Crystal & Space group & System & Functional & Remark & Result & measured \\
\hline
Mn$_7$O$_8$ & Fm$\bar{3}$m & double counting: following, kelvin: 600 & PBEsol+DMFT at 600 K, paramagnetic & - & calculated paramagnetic-phase band gap from dynamical mean-field theory 3.3 eV; largest long-lived local moment along one axis in paramagnetic DMFT 4.8 μB; maximum root-mean-square z component of the instantaneous local moment in DMFT 4.85 μB & - \\
LaHfN$_3$ & Pmmn & - & HSE06 hybrid DFT & - & calculated bandgap 1.35 eV & - \\
ThFeAl & P$\bar{6}$2m & - & r2SCAN meta-GGA & - & formation enthalpy -0.19 eV atom⁻¹ & - \\
Cs2HgPdF6 & Fm-3m & - & r2SCAN meta-GGA & - & calculated density 6.34 g/cm^3; energy relative to competing phases 10 meV atom⁻¹; cohesive energy E$_c$ 3.28 eV atom⁻¹ & - \\
TlFe(SO$_4$)$_2$ & C2/m & - & a test of r2SCAN+U's magnetic order (no splitting calculated) & - & HSE06 mean altermagnetic band splitting 0.000 eV & - \\
BiHgSe2Br & C2/m & - & r2SCAN+rVV10 & - & calculated density 7.83 g/cm^3; energy relative to competing phases 37 meV atom⁻¹; cohesive energy E$_c$ 2.48 eV atom⁻¹ & - \\
GdO$_3$H$_4$Cl & P2$_1$/m & - & a learned potential, which relaxed it where DFT didn't & - & MLIP-optimized volume 11.39 Å³/atom; MLFF formation energy at the MLFF-optimized geometry -1.858 eV atom⁻¹; energy above the hull after geometry optimization with a machine-learning force field alone 72 meV atom⁻¹ & - \\
FeVO$_3$ & R$\bar{3}$ & - & PBEsol+U & - & static k value 26.2 & - \\
Sr$_2$AsI & R$\bar{3}$m & - & G0W0@r2SCAN & - & G0W0-corrected r2SCAN minimum direct band gap 2.89 eV; difference between the direct and fundamental band gaps (G0W0 from r2SCAN) 0.11 eV & - \\
Na2S & Pnma & element: Na, temperature: 600, vacancies: 2 & PET-MAD, by classical dynamics & the mean slope of a curved Arrhenius plot & E$_a$ for Na diffusion (2% Na-site vacancies, uMLIP-MD) 0.18 eV & - \\
Sr2Bi5O8Cl3 & P4mm & - & r2SCAN+rVV10 & - & volume 18.5 Å³/atom & - \\
tin dichloride & Amm2 & - & HSE06 hybrid DFT & - & calculated bandgap 3.46 eV & SnCl2 (Pnma): band gap = 3.9 eV (300 K, diffuse reflectance) \\
cubic Gd3TlN & Pm-3m & - & r2SCAN meta-GGA & - & max. atomic moment 7.02 μB; saturation magnetization 2.21 T; absolute DOS spin polarization at E$_F$ 63 %; FM stabilisation energy against the most favourable competing order 12 meV per magnetic atom & - \\
K$_3$Fe$_2$Cl$_9$ & Cm & - & r2SCAN+U & - & volume 29.2 Å³/atom & - \\
Gd$_2$CoGe$_2$ & C2/m & - & r2SCAN meta-GGA & - & formation enthalpy -0.73 eV atom⁻¹ & - \\
CsTl2O2F3 & R-3m & - & HSE06 hybrid DFT & - & calculated bandgap 1.68 eV & - \\
RhSn4 & P4/mmm & - & r2SCAN meta-GGA & - & calculated density 7.82 g/cm^3; cohesive energy E$_c$ 3.85 eV atom⁻¹; DOS(E$_F$) 0.42 per eV per atom & - \\
Pb$_2$EuSbO$_6$ & R$\bar{3}$ & - & r2SCAN meta-GGA & - & calculated density 8.78 g/cm^3; energy relative to competing phases 41 meV atom⁻¹; cohesive energy E$_c$ 4.61 eV atom⁻¹ & - \\
GaSbTe & Pmc2$_1$ & - & rev-vdW-DF2 & - & volume 33.3 Å³/atom & - \\
FeRuO$_3$F$_2$ & Cc & - & r2SCAN meta-GGA & - & calculated density 5.29 g/cm^3; cohesive energy E$_c$ 4.72 eV atom⁻¹ & - \\
NO2 & R3m & - & HSE06 hybrid DFT & - & calculated bandgap 2.31 eV & - \\
K2Te & Fm-3m & - & r2SCANh & - & formation enthalpy -1.25 eV atom⁻¹ & - \\
RbAgBr$_4$ & P2$_1$/c & - & HSE06 hybrid DFT & - & calculated minimum direct energy gap 1.62 eV & - \\
Ta$_2$Co$_2$In & P4/mbm & - & r2SCAN meta-GGA & - & volume 15.3 Å³/atom & - \\
BiAl2SbO6 & Pcc2 & - & r2SCAN+rVV10 & - & calculated density 6.22 g/cm^3; energy relative to competing phases 74 meV atom⁻¹; cohesive energy E$_c$ 5.32 eV atom⁻¹ & - \\
KTl2MoF6 & Fm-3m & - & r2SCAN meta-GGA & - & volume 18.5 Å³/atom & volume = 18.09 Å³/atom (diffraction) \\
dicesium oxide & P2$_1$/c & - & r2SCAN+rVV10 & - & formation enthalpy -1.16 eV atom⁻¹ & Cs2O (hexagonal, R-3m): formation enthalpy = -346 kJ/mol (298 K) \\
La$_2$CuAgSb$_4$ & P$\bar{4}$m2 & - & r2SCAN meta-GGA & - & shear modulus 32 GPa; Young's modulus 82 GPa & - \\
Bi2CuO4 & I4cm & - & r2SCAN meta-GGA & - & calculated minimum direct energy gap 1.49 eV & - \\
Y2Cr2O7 & Fd-3m & - & HSE06 hybrid DFT & - & calculated bandgap 1.95 eV & - \\
YCu2Ge2 & I4/mmm & - & r2SCAN meta-GGA & - & volume 16.7 Å³/atom & - \\
Li$_2$TiS$_3$ & C2/m & - & HSE06 hybrid DFT & - & calculated minimum direct energy gap 1.78 eV & - \\